Na2FeO3 in Cmc21, -0.5% biaxial strain in the (001) plane
functional: PW91
net magnetic moment μ: 0.00 μB per atom

Ge3Si3N8 in Pm, -0.5% uniaxial strain along [001]
functional: DFT-PBEsol
atomic volume: 11.5 Å³ per atom

BaRhAgAs2 in I-4m2, -3% biaxial strain in the (001) plane
functional: DFT-PBEsol
density of states within about 0.2 eV of the Fermi energy: 0.810 states/eV per atom
energy difference ΔE with respect to the unstrained lattice: 6.486 meV per atom
mean biaxial stress (tension positive): -1.562 GPa

Ga3AlP2Sb2 in P3m1, #156, at the lattice parameters of Ga3AlP2As2
functional: PW91
calculated band gap: 0.00 eV

RuCuAl4 in P2_1/m, #11
functional: DFT-PBEsol
density of states within about 0.4 eV of the Fermi energy: 0.408 states/eV per atom

2H-copper(I) gallium oxide in P6_3/mmc, #194, (0001) biaxial strain, ε_∥ = +3%, ε_⊥ = 0
functional: HSEsol
calculated band gap: 2.10 eV
expt.: unstrained CuGaO2 (delafossite): optical gap = 3.6 eV (direct absorption edge)

Li2TiMoO6 in P4/mmm
functional: DFT-PBE
remark: without LO-TO splitting
highest-frequency Γ mode without LO–TO splitting: 823 cm^-1

rock-salt hafnium(IV) carbide
functional: DFT-PBEsol
atomic volume: 12.2 Å³ per atom

Hf2Au in I4/mmm, -2.25% uniaxial strain along [100]
functional: DFT-PBEsol
atomic volume: 19.8 Å³ per atom
expt.: unstrained Hf2Au (I4/mmm): volume = 20.19 Å³/atom (diffraction)

LuTbFe4 in F-43m, #216
functional: DFT-PBE
density of states within about 0.2 eV of the Fermi energy: 0.552 states/eV per atom
degree of spin polarisation around E_F: 2.14 %
maximum atom-resolved spin moment: 7.982 Bohr magnetons

grattarolaite (Fe3PO7), (0001)-plane biaxial strain: -0.75%
functional: DFT-PBEsol
remark: not the ground state
lowest ω_opt(Γ) (< 0 if imaginary): 38.86 cm^-1

PdAl in R-3m, #166, at the lattice parameters of AuAl
functional: DFT-PBEsol
density of states within about 0.2 eV of the Fermi energy: 0.369 states/eV per atom
average Fermi velocity: 8.183 10⁵ m/s
polycrystalline shear modulus in the Voigt-Reuss-Hill approximation: 28.49 GPa
E_VRH: 75.94 GPa
stiffness matrix element C11: 90.39 GPa
stiffness matrix element C12: 49.38 GPa

Al6As5Sb in P3m1, +1% biaxial strain in the (0001) plane
functional: DFT-PBE
ε_zz (z normal to the (0001) plane): -0.483 %

W2MoO9 in Cmmm, #65, -1.5% axial strain in the [010] direction
functional: DFT-PBE
energy difference ΔE with respect to the unstrained lattice: 3.911 meV per atom
uniaxial stress (tension positive): -5.162 GPa

YScInN3 in I4mm, #107, (100) biaxial strain, ε_∥ = +2%, ε_⊥ = 0
functional: DFT-r2SCAN
mean distance to the closest neighbouring atom: 2.285 Å
shortest N–neighbor distance in the first coordination shell: 2.243 Å
maximum distance from N to its first-shell neighbors: 2.645 Å

HfO2 in Pca21
functional: SCAN
remark: doubtful: it includes the strain energy of another functional's geometry
energy relative to the Pbca phase: 11.32 meV per atom

Mg2Zn4SSe5 in P3m1, -0.8% biaxial strain in the (0001) plane
functional: DFT-PBE
unit-cell parameter a: 4.039 Å
unit-cell edge length c: 20.22 Å
density ρ: 4.285 g/cm^3
mean distance to the closest neighbouring atom: 2.469 Å
shortest Mg–neighbor distance in the first coordination shell: 2.530 Å
maximum distance from Mg to its first-shell neighbors: 2.601 Å

Ba2ZrTiO6 in P4/mmm, #123, (110)-plane biaxial strain: +1%
functional: PET-OMat-S+D3(BJ) (machine-learned potential)
atomic volume: 14.1 Å³ per atom

MgCuZn in Imma, #74, +2% axial strain in the [100] direction
functional: DFT-PBEsol
atomic volume: 14.9 Å³ per atom

MoAg in Cmmm, #65, -2% axial strain in the [001] direction
functional: DFT-PBEsol
unit-cell parameter a: 3.753 Å
unit-cell parameter b: 3.752 Å
unit-cell edge length c: 4.413 Å
density ρ: 10.89 g/cm^3
mean distance to the closest neighbouring atom: 2.654 Å
shortest Ag–neighbor distance in the first coordination shell: 2.654 Å

Ba2SnTiO6 in Fm-3m, #225
functional: DFT-r2SCAN
electron effective mass m*: 0.46 m_0

wurtzite MgTe in P63mc, -0.5% biaxial strain in the (0001) plane
functional: DFT-PBE
atomic volume: 34.3 Å³ per atom
expt.: unstrained MgTe (P63mc): volume = 33.00 Å³/atom (diffraction)

SbFeO3 in R3c, #161, +0.75% [11-20]/[0001] shear strain
functional: DFT-PBE
net magnetic moment μ: 0.00 μB per atom

Ba2TiRuO6 in Pmm2, #25, +0.75% [010]/[100] shear strain
functional: SevenNet-0 (machine-learned potential)
energy difference ΔE with respect to the unstrained lattice: 0.193 meV per atom
shear stress: 0.622 GPa

NbMoCN in P3m1, #156
functional: DFT-PBE
density of states within about 0.2 eV of the Fermi energy: 0.295 states/eV per atom
average Fermi velocity: 3.413 10⁵ m/s

Mo4Cr2CN in P-3m1, #164
functional: DFT-PBE
remark: doubtful
atomic volume: 12.6 Å³ per atom

SiSn in R3m, -3% biaxial strain in the (0001) plane, other dimensions held
functional: DFT-PBE
hole conductivity effective mass (directional harmonic mean): 0.120 m_0
energy difference ΔE with respect to the unstrained lattice: 23.95 meV per atom
mean biaxial stress (tension positive): -4.836 GPa

Mg2ScTaO6 in Pmm2, #25
functional: DFT-PBE
density ρ: 4.361 g/cm^3
mean distance to the closest neighbouring atom: 1.927 Å
unit-cell parameter a: 3.735 Å
unit-cell parameter b: 7.728 Å
unit-cell edge length c: 4.888 Å
average of the 6 shortest interatomic distances from the Mg site: 2.322 Å

VWMoSi6 in Fmm2, #42
functional: MACE-MPA-0 (machine-learned potential)
enthalpy of formation: -0.44 eV atom⁻¹

germanium(II) selenide, 2D form, ε_biax = -1.5% in plane
functional: DFT-HSE06
calculated band gap: 1.00 eV

WSeTe, sheet
functional: HSE06@PBE
remark: doubtful
EA: 3.53 eV

wurtzite ZnTe in P63mc
functional: MACE-MPA-0 (machine-learned potential)
stiffness matrix element C44: 17.79 GPa
Poisson's ratio (Hill): 0.306
longitudinal sound speed in the polycrystalline material: 3.729 km/s
aggregate shear-wave velocity V_S: 1.970 km/s
θ_D from the mean sound velocity: 211.2 K
expt.: ZnTe (F-43m): Poisson's ratio = 0.31, longitudinal speed of sound = 3.8 km/s (298 K), Debye temperature = 220 K (from elastic constants, from measured elastic constants)